Calculated properties

Within WC, NaZn2Ge2 (space group I4/mmm) (on the lattice of SrZn2Ge2) is found to have an electronic density of states near the Fermi level (within about 0.2 eV) of 0.258 states/eV per atom.

Within DFT (PBEsol), sodium antimonide (Na₃Sb) (space group Pmm2, #25) (+2.4% axial strain in the [010] direction) (remark: doubtful) is found to have an electronic density of states near the Fermi level (within about 0.2 eV) of 0.223 states/eV per atom and a mean Fermi velocity ⟨vF⟩ of 6.585 10⁵ m/s.

I₂SSb₂Se (space group Pmn2₁, #31) was studied in r2SCAN+D3(BJ) (remark: doubtful: the k-points may have missed a band edge, or a crossing of bands), where its computed direct band gap equals 1.787 eV.

Within DFT (PBEsol), CrF₆Sn (space group R3̄, #148) is found to have a cell volume per atom of 15.0 A^3/atom.

Within PET-OMat-S (machine-learned potential), GeO₆Si₂ (space group C2, #5) (+0.5% axial strain in the [010] direction) is found to have a cell volume per atom of 13.7 A^3/atom.

MnS (space group P63/mmc) (at 5 GPa) was studied in DFT (PBE), where its mean Fermi velocity ⟨vF⟩ equals 2.693 10⁵ m/s and its max. atomic spin moment ms equals 3.522 μ_B. Experiment gives MnS (α, Fm-3m) at ambient pressure an ordered moment of 5 μB (for Mn, 4.2 K).

BrMn₂P (space group Cm, #8) (-2% axial strain in the [100] direction) was studied in DFT (PBE), where its electronic density of states near the Fermi level (within about 0.4 eV) equals 0.413 states/eV per atom, its max. atomic spin moment ms equals 3.632 μ_B, its total energy per atom referenced to zero strain equals 1.493 meV per atom and its uniaxial stress (tension positive) equals -1.090 GPa.

AgF₄Li (space group P2₁/c, #14) (+4.5% axial strain in the [100] direction) was studied in PBE+D3(BJ) (remark: doubtful), where its hole effective mass (harmonic mean over directions) equals 6.391 m0.

Al6N5As (space group Pm) was studied in PET-OMAD-S (machine-learned potential), where its minimum optical phonon frequency ω_min at the Γ point (imaginary modes negative) equals 113.2 cm⁻¹.

Within r2SCAN meta-GGA, BIn₂Sb₃ (space group Imm2, #44) (-2.4% axial strain in the [001] direction) is found to have an electronic density of states near the Fermi level (within about 0.2 eV) of 0.050 states/eV per atom, a total energy per atom referenced to zero strain of 3.410 meV per atom and a uniaxial stress (tension positive) of -1.518 GPa.

AuInSb₂ (space group P3m1, #156) was studied in DFT (PBEsol), where its electronic density of states near the Fermi level (within about 0.2 eV) equals 0.524 states/eV per atom and its mean Fermi velocity ⟨vF⟩ equals 6.549 10⁵ m/s.

Within DFT (PBEsol), fcc lanthanum (space group Fm3̄m, #225) is found to have a cell volume per atom of 33.7 A^3/atom. In experiments on it, the volume is 37.03 Å³/atom (diffraction).

BiGaIn₂Se₆ (space group R3, #146) was studied in PBE+D3(BJ), where its effective mass of electrons equals 0.24 m0.

h-BN (space group P63/mmc) (-2.4% uniaxial strain along [11-20]) was studied in DFT-LDA, where its cell volume per atom equals 8.4 A^3/atom. In the lab, unstrained BN (P63/mmc) shows a volume of 9.04 Å³/atom (diffraction).

Within SevenNet-l3i5 (machine-learned potential), As₄Cr₃Ni (space group P3̄m1, #164) is found to have a C44 of 64.44 GPa, a νH of 0.322, an isotropic aggregate VP of 4.970 km/s, a shear sound speed (polycrystalline) of 2.546 km/s and a θD from elastic constants of 338.2 K.

Within DFT (PBE), a two-dimensional (2D) nanosheet of Bi₂GeTe₄ (εxx = +2%, other strain components zero, x ∥ shortest lattice vector) (remark: doubtful: the gap is so narrow that the bands may be inverted) is found to have an effective mass of electrons of 0.09 m0.

Within PBE+D3, AgIn (space group Pm3̄m, #221) (remark: doubtful: it includes the strain energy of another functional's geometry) is found to have a ΔE (vs. P4mm phase) of 21.97 meV per atom.

Within r2SCAN meta-GGA, Ga₄S₂SeTe (space group Fmm2, #42) (-1.5% axial strain in the [001] direction) is found to have a lattice constant a of 6.262 Å, a unit-cell edge length b of 10.96 Å, a unit-cell parameter c of 11.36 Å, a density of 4.682 g/cm^3, an average nearest-neighbour interatomic distance of 2.535 Å and a min. S–1NN distance of 2.305 Å.

Within PBE+U, CdCl2-type nickel dichloride is found to have a computed bandgap of 3.55 eV. Measurements on it find a band gap of 4.7 eV (single crystal, 100 K, photoconductivity).

Within DFT (PBE), titanium orthosilicate (TiSiO₄) (space group Cmmm, #65) (+2% equibiaxial strain in (001)) is found to have a lattice constant a of 6.421 Å, a unit-cell edge length b of 6.487 Å, a unit-cell parameter c of 2.776 Å, a density of 4.018 g/cm^3, an average nearest-neighbour interatomic distance of 1.853 Å and a min. O–1NN distance of 1.814 Å.

Within DFT (PBE), AlGaPSb (space group Pm, #6) (lattice fixed to that of AlGaPAs) is found to have a computed bandgap of 0.18 eV.

Nb4C3 (space group R-3m) was studied in DFT (PBEsol), where its cell volume per atom equals 12.2 A^3/atom.

N₂NiTa (space group P6̄m2, #187) was studied in DFT (PBE), where its electronic density of states near the Fermi level (within about 0.2 eV) equals 0.824 states/eV per atom, its mean Fermi velocity ⟨vF⟩ equals 1.757 10⁵ m/s, its degree of spin polarisation around EF equals -24.02 % and its max. atomic spin moment ms equals 0.596 μ_B.

Within rev-vdW-DF2, ZnCu2SnO5 (space group P3m1) is found to have a computed bandgap of 0.00 eV.